At the B3LYP level, Mn₃B₄ (Immm) shows a volume of 9 Å³/atom. When Mn3B4 (Immm) is measured, the volume is 8.24 Å³/atom (diffraction).

At the vdW-DF-cx level, Sr₃Cu₂Sc₂O₅S₂ (I4/mmm) shows a lattice constant a of 4.058 Å and a lattice constant c of 25.588 Å. Experiment gives Sr3Cu2Sc2O5S2 (I4/mmm) a = 4.07, c = 26.02 Å (powder X-ray diffraction).

According to MACE-MPA-0 (a learned potential that was trained on PBE), at its own relaxed structure and not DFT's, tetragonal thallium monoselenide has an energy of formation of -0.3 eV/atom. Measurements on it find a formation enthalpy of -14.57 kcal/mol (298 K).

According to B3LYP, RbTbSe2 (R-3m) has a volume of 32 Å³/atom. Experimentally, it has a volume of 30.37 Å³/atom (153 K, diffraction).